DFT results

| compound | symmetry | case | functional | remark | cell volume per atom [Å³/atom] | measured |
|---|---|---|---|---|---|---|
| L10 PtZn | P4/mmm | - | DFT-PBE | - | 14.6 | volume 14.40 Å³/atom (diffraction) |
| tetragonal BaTaPO2 | P4/mmm | - | DFT-r2SCAN | - | 17.2 | - |
| rocksalt TaC | Fm-3m | - | DFT (LDA) | - | 10.7 | volume 11.04 Å³/atom (diffraction) |
| monoclinic TaVS5 | Pm | 2.5 GPa | PET-OMat-S (machine-learned potential) | - | 20.4 | - |
| AlB3As4 | Imm2 | - | PET-MAD-S 1.6+D3(BJ) (machine-learned potential) | doubtful: it relaxed to a cell whose proportions differ from the given one's by over 8% | 20.2 | - |
| CoNi3Si8 | Cmmm | - | DFT-PBE | - | 13.2 | - |
| ZrS2 | P42/nmc | - | DFT-r2SCAN | - | 20.8 | - |
| cubic BaPbZrNbO6 | F-43m | - | DFT-PBEsol | - | 13.9 | - |
| orthorhombic AlB3N2Sb2 | Pmm2 | - | r2SCAN+rVV10 | - | 16.6 | - |
| tetragonal LaAu2Si2 | I4/mmm | (001) plane strained biaxially by -1.5% | DFT-r2SCAN | - | 19.2 | unstrained LaAu2Si2 (I4/mmm): volume 19.15 Å³/atom (diffraction) |
| trigonal TiV2MoN4 | P-3m1 | ordered, space group P-3m1, 18% unlike pairs | SevenNet-l3i5 (machine-learned potential) | - | 9.5 | - |
| hexagonal NaSrP | P-62m | (0001) plane strained biaxially by -1% | PET-MAD-S 1.6 (machine-learned potential) | - | 24.9 | - |
| tetragonal Au2Ga | I4/mmm | - | MACE-MPA-0 (machine-learned potential) | doubtful: it relaxed to a cell whose proportions differ from the given one's by over 8% | 18.1 | Au2Ga (Cmc21): volume 16.81 Å³/atom (diffraction) |
| rocksalt ZnO | - | (111) plane strained biaxially by +2% | rigid-ion Morse (force field) | - | 9.3 | unstrained ZnO (P63mc): volume 11.90 Å³/atom (293 K, diffraction) |
| orthorhombic Ta2O5 | Pmm2 | ε_[010] = -1.5%, uniaxial | DFT-PBEsol | - | 12.3 | unstrained Ta2O5 (Pmmm): volume 12.73 Å³/atom (diffraction) |
| sphalerite (ZnS) | - | - | PET-OMat-S (machine-learned potential) | - | 20.2 | volume 19.78 Å³/atom (diffraction) |
| IrPd2NiSi2 | P3m1 | - | PET-OMat-S (machine-learned potential) | - | 14.4 | - |
| monoclinic BaBiO3 | C2/m | -0.5% uniaxial strain along [010] | DFT-PBE | - | 17.0 | unstrained BaBiO3 (C2/m): volume 16.35 Å³/atom (diffraction) |
| infinite-layer CaCoO2 | P4/mmm | ε_[100] = +1%, uniaxial | PET-OMat-S (machine-learned potential) | - | 12.4 | - |
| Fe6CoPdNi2 | P4mm | -1.5% uniaxial strain along [100] | DFT-PBEsol | - | 11.4 | - |
| wurtzite SiC | - | - | DFT (LDA) | - | 10.1 | volume 10.34 Å³/atom (diffraction) |
| tetragonal ordered Sn0.1Si0.4Ge0.5 | I-4m2 | ε_[110] = +1%, uniaxial | PET-MAD-S 1.6 (machine-learned potential) | - | 22.8 | - |
| hcp Os | - | - | DFT-r2SCAN | - | 14.0 | volume 13.99 Å³/atom (diffraction) |
| In3Ga2Sb5 | Cm | - | PET-MAD-S 1.6+D3(BJ) (machine-learned potential) | - | 31.9 | - |